Calculated properties

Formula & Symmetry & System & Theory & Remark & Result & measured \\
\hline
HfSiO4 & I41/amd & - & HSE06@PBE & - & theoretical minimum direct energy gap 7.895 eV & - \\
Co4NiGe & P-6m2 & at 2.5 GPa & r2SCAN & - & lattice parameter a 3.972 Å; lattice parameter c 4.895 Å; crystal density 9.114 g cm⁻³; mean nearest-neighbour (NN) spacing 2.318 Å; min. Co–1NN distance 2.293 Å; longest Co–neighbour distance in the first coordination sphere 2.618 Å & - \\
ScGe2TaO6 & Fm-3m & - & MACE-MPA-0 (machine-learned potential) & without LO-TO splitting & highest-frequency Γ mode without LO–TO splitting 864 cm-1 & - \\
orthorhombic Hf$_2$Zr$_2$CN$_3$ & Imm2 & under biaxial strain of -1% in the (010) plane & PBEsol & - & D(E) averaged from about 0.2 eV below to about 0.2 eV above E$_F$ 0.263 states/eV per atom; E$_{strain}$ 5.156 meV per atom; mean biaxial stress (tension positive) -6.971 GPa & - \\
rock-salt CdTe & Fm-3m & - & SevenNet-l3i5 (machine-learned potential) & - & average volume per atom 29 Å^3/atom & CdTe (F-43m): volume = 34.01 Å³/atom (diffraction) \\
hexagonal diamond tin & - & - & rSCAN & doubtful & D(E) averaged from about 0.2 eV below to about 0.2 eV above E$_F$ 0.023 states/eV per atom & - \\
trigonal titania & P3$_2$21 & under uniaxial strain of +1.6% in the [1$\bar{1}$00] direction, other dimensions fixed & GLLB-SC & - & CBM effective mass 1.42 m₀ & unstrained TiO2 (anatase, I41/amd): electron mass = 1 m_e (single crystal) \\
tetragonal CaSnTi$_2$O$_6$ & P4/mmm & - & LDA & doubtful & hole effective mass (harmonic mean over directions) 0.795 m₀ & - \\